* CsPb2FeO6 [P1]: a learned potential, which relaxed it where DFT didn't MLIP-relaxed volume 17.76 Å^3/atom, formation energy after relaxation with a machine-learned potential only -1.175 eV atom⁻¹, energy above hull after MLIP-only relaxation 119 meV atom⁻¹
* LaAcH2Cl4 [Pm]: HSE06 V/N 27 Å^3/atom
* Cs3CrCl5 [I4/mcm]: PBE formation energy per atom -1.6 eV atom⁻¹
* Pa3Rh3Sb4 [I-43d]: r2SCAN+rVV10 density 11.28 g/cc, energy relative to competing phases -145 meV atom⁻¹, cohesive energy Ec 5.86 eV atom⁻¹
* BaIn2Se4 [I422]: HSE06 computed electronic band gap 2.8 eV [lab value: BaIn2Se4 (Fddd): band gap 2.62 eV (single crystal, 11 K, optical energy gap)]
* NaSb [P21/c]: r2SCAN+rVV10 computed electronic band gap 0.7 eV [lab value: band gap 0.82 eV]
* Cs3Sb [P63/mmc]: HSE06+D3 V/N 45 Å^3/atom
* vacancy-ordered double perovskite Cs2HfI6: r2SCAN formation energy per atom -1.5 eV atom⁻¹
* MgPuO2(OH)4·2H2O [P-1]: r2SCAN+rVV10 (remark: the magnetic order is undecided) net spin moment 0.1 μ_B/atom
* Co2(AsO4)F [I4_1/amd]: r2SCAN+U computed electronic band gap 3.2 eV
* Lu2Si2O7 [C2/m]: PBE0 net spin moment 0.0 μ_B/atom
* CuNiS6 [Pnn2]: r2SCAN+rVV10 formation energy per atom -0.2 eV atom⁻¹